LDA run on CuCrO2 (Cmcm) finished: computed band gap = 1.03 eV; vs experiment: CuCrO2 (R-3m): band gap 3.2 eV
HSE06 run on Sc₆RhP₂ (P6̄2m) finished: computed band gap = 0.00 eV
r2SCAN run on CaCuGa3 (F222) finished: computed band gap = 0.00 eV
r2SCAN0 run on Cs₂Y₂MgCdSe₆ (Amm2) finished: computed band gap = 4.33 eV
HSE06 run on TaSnSSe3 (P3m1) finished: computed band gap = 0.00 eV
HSE06+D3(BJ) run on AuTeH (P1̄) finished: computed band gap = 0.00 eV
TASK run on Mg₄NbBiN₆ (Cm) finished: computed band gap = 2.23 eV
HSE06+D3(BJ) run on zinc indium telluride (R3m) finished: computed band gap = 0.65 eV; vs experiment: ZnIn2Te4 (phase not stated): band gap 1.35 eV (300 K, indirect, unpolarized, reflection)
r2SCAN run on HfAgSn₂ (P4/mmm) finished: computed band gap = 0.00 eV
PBEsol run on ordered Cd₀.₇₅Zn₀.₂₅Te (Cm) finished: computed band gap = 0.71 eV
r2SCAN+rVV10 run on SrO4I2 (Ccce) finished: computed band gap = 0.90 eV
r2SCAN run on Al₂Nb₄MoW₅ (Cm) finished: computed band gap = 0.00 eV
WC run on ordered W₀.₅Mo₂.₅Nb (I4/mmm) finished: computed band gap = 0.00 eV
LDA run on CsRbP₂F₈ (C2), constrained to the CsRbAs₂F₈ lattice finished: computed band gap = 4.52 eV
WC run on W₂CuAl₅ (P4/mmm) finished: computed band gap = 0.00 eV
sX-LDA run on Nb₃Mo₂Pd (P4/mmm) finished: computed band gap = 0.00 eV
SCAN+rVV10 run on Pb3S2I2 (C2/m) finished: computed band gap = 1.61 eV
LC-ωPBE run on α-Al₄SiC₄, +2.25% strain along [112̄0], no Poisson relaxation finished: computed band gap = 6.55 eV; vs experiment: unstrained Al4SiC4 (hexagonal wurtzite-type Al4SiC4, P63mc): band gap 2.5 eV (phase modulated spectroscopic ellipsometry)
HSE06 run on mercury(II) fluoride (Pnma) finished: computed band gap = 2.75 eV
PBEsol+DMFT run on VSnS₂Se₂ (Pm), at 6 GPa finished: computed band gap = 0.00 eV
HSE06 run on In2Al2PAs3 (Cm) finished: computed band gap = 1.46 eV
r2SCAN run on In₂LuAlSe₄S₂ (P1) finished: computed band gap = 1.35 eV
SCAN run on NaCl-type tin arsenide, at 4 GPa finished: computed band gap = 0.00 eV
r2SCAN+D3(BJ) run on C₅N₄ (R3c), at 1 GPa finished: computed band gap = 6.03 eV